Crystal	Space group	Case	Theory	Remark	Result	expt.
HgTe	F-43m	temperature: 300	PBEsol	without scattering by electrons	κ$_{L}$ in the highest-conductivity direction (BTE, PBEsol, 300 K) 1.91 W/(m K); average κ$_{L}$ at 300 K without isotope scattering (PBEsol, phonon BTE) 1.92 W/(m K); κ$_{lat}$ (a axis, 300 K, PBEsol BTE) 1.91 W/(m K); BTE-calculated LTC parallel to the b axis at 300 K using the PBEsol functional 1.91 W/(m K); PBEsol phonon thermal conductivity in the c direction at 300 K from the Boltzmann transport equation 1.91 W/(m K)	thermal conductivity 2.14 W/(m K) (300 K, less the electrons' part, lattice conductivity quoted from Whitsett and Nelson), thermal conductivity 2 W/(m K) (sphalerite, 300 K)
Na$_{4}$Au$_{3}$Ga	I4/mcm, No. 140	-	r²SCAN	-	net magnetic moment μ 0.0 Bohr magnetons per atom	-